{"formula": "HfMoC (hafnium molybdenum carbide)", "sg": "P3m1", "xc": "PET-OMAD-S (machine-learned potential)", "bulk modulus [GPa]": 204}
{"formula": "AlB2-type TaB2", "sg": "P6/mmm", "experimental value": "bulk modulus 336.3 GPa (AlB2-type hexagonal, powder, equation of state from high-pressure X-ray diffraction)", "xc": "DFT (PBEsol)", "bulk modulus [GPa]": 320}
{"formula": "ScInN2", "sg": "I-42d", "xc": "DFT (PBEsol)", "lattice constant a [Å]": 4.900, "lattice constant c [Å]": 9.889, "density [g/cm³]": 5.253, "mean distance to the nearest neighbour [Å]": 2.110}
{"formula": "MgHgSe2 (magnesium mercury selenide)", "sg": "P3m1", "xc": "DFT (PBEsol)", "remark": "doubtful: the gap is so narrow that the bands may be inverted", "hole mass (harmonic mean over directions) [m_e]": 0.116}